Simulation summary

- NbWTe4, sheet, +0.5% uniaxial strain in its plane, at right angles to a shortest lattice vector: PBEsol vacuum work function 5.0 eV
- In5Ga3Se8 (P3m1), +2% uniaxial strain along [11-20], other dimensions held: rev-vdW-DF2 elastic strain energy 2.210 meV atom⁻¹, applied uniaxial stress (σ > 0 for tension) 1.292 GPa
- W$_{3}$MoSe$_{4}$Te$_{4}$ (Cm, monoclinic), under uniaxial strain of +2% in the [100] direction: optB88-vdW calculated band gap 1.0 eV
- MgLa$_{2}$Cu$_{3}$Al$_{4}$ (P$\bar{4}$m2, tetragonal): PET-OMAD-S (machine-learned potential) (remark: doubtful: it relaxed to a cell whose proportions differ from the given one's by over 8%) average volume per atom 19 Å^3/atom
- CrFCl2 (Immm), +2% biaxial strain in the (001) plane, other dimensions held: rev-vdW-DF2 net magnetization 0.8 μB per atom
- Cu8Ge (I4/mmm): r2SCAN average volume per atom 12 Å^3/atom
- Ta5Mn4Ni (P4/mmm): r2SCAN N(E) within ~0.2 eV of E$_{F}$ 0.571 states/eV per atom
- Rh$_{5}$Cu$_{3}$ (Cmmm, orthorhombic): r2SCAN theoretical density 11.21 g cm⁻³, average nearest-neighbour interatomic distance 2.612 Å, cell length a 7.468 Å, lattice parameter b 7.528 Å, lattice parameter c 3.716 Å, avg. NN distance at the Rh site (12 neighbors) 2.645 Å
- WRuIr$_{2}$O$_{8}$ (Cmm2, orthorhombic): PET-MAD-S 1.6 (machine-learned potential) Voigt–Reuss–Hill shear modulus 100.0 GPa, polycrystalline Young's modulus (Hill) 263.3 GPa, Poisson's ratio (Voigt–Reuss–Hill average) 0.316, polycrystalline longitudinal sound velocity 6.043 km/s, S-wave velocity of the polycrystalline material 3.132 km/s, Debye characteristic temperature from elastic data 471.9 K
- MgZnSSe (Pm, monoclinic), (001)-plane biaxial strain: +1.6%: DD-r²SCANH calculated band gap 3.7 eV
- Ba$_{2}$C$_{2}$Br (C2/c, monoclinic): HSE06 calculated band gap 0.0 eV
- CoPt$_{3}$Ni$_{4}$ (C2/m, monoclinic): PBEsol+DMFT maximum long-time d-shell magnetic moment in the paramagnetic phase 1.511 Bohr magnetons, max. d-shell μ$_{inst}$ 1.865 Bohr magnetons, effective mass enhancement 3.022
- NbWCN (Pm, monoclinic): rev-vdW-DF2 N(E) within ~0.2 eV of E$_{F}$ 0.314 states/eV per atom
- LaNiO3 (P4/mbm): MACE-MPA-0 (machine-learned potential) average volume per atom 12 Å^3/atom [measured: LaNiO3 (R-3c): volume = 11.25 Å³/atom (diffraction)]
- KTl$_{2}$TaSe$_{4}$ (I$\bar{4}$2m, tetragonal): rVV10 (remark: doubtful: it includes the strain energy of another functional's geometry) heat of formation -0.8 eV per atom
- Ni$_{2}$AuZn (I4/mmm, tetragonal): LDA average Fermi velocity 2.921 10⁵ m/s
- boron oxide-II: PBEsol+D3(BJ) heat of formation -2.5 eV per atom [measured: B2O3 (phase not stated): formation enthalpy = -1273.5 kJ/mol (298.15 K)]
- CoLi₅SeO₂ (P4/mmm): r2SCAN net magnetization 0.2 μB per atom
- Ba$_{2}$VInAl$_{2}$S$_{8}$ (P$\bar{4}$2m, tetragonal): PBEsol Voigt–Reuss–Hill shear modulus 15.83 GPa, polycrystalline Young's modulus (Hill) 41.04 GPa, single-crystal elastic constant C11 56.55 GPa, single-crystal elastic constant C12 17.15 GPa, single-crystal elastic constant C13 17.68 GPa, single-crystal elastic constant C33 91.09 GPa
- Ta$_{7}$Cu$_{6}$ (R$\bar{3}$m, rhombohedral): PBEsol N(E) within ~0.4 eV of E$_{F}$ 0.766 states/eV per atom
- SrSn$_{2}$Te$_{3}$ (P$\bar{3}$m1, trigonal): HSE12 (remark: without LO-TO splitting) highest optical phonon frequency at Γ 145 cm⁻¹
- MnCuSn (I4mm, tetragonal), at 8 GPa: PBEsol+DMFT maximum long-time d-shell magnetic moment in the paramagnetic phase 2.997 Bohr magnetons, max. d-shell μ$_{inst}$ 3.240 Bohr magnetons
- Ba2HfOS3 (Immm), +1% biaxial strain in the (001) plane, other dimensions held: SevenNet-0 (machine-learned potential) elastic strain energy 2.824 meV atom⁻¹, direction-averaged in-plane stress σ$_{ip}$ (positive for tension) 1.790 GPa
- Nb$_{6}$FeRu (Pm$\bar{3}$, cubic): BEEF-vdW Poisson's ratio (Voigt–Reuss–Hill average) 0.338, polycrystalline longitudinal sound velocity 5.772 km/s, S-wave velocity of the polycrystalline material 2.855 km/s, Debye characteristic temperature from elastic data 372.6 K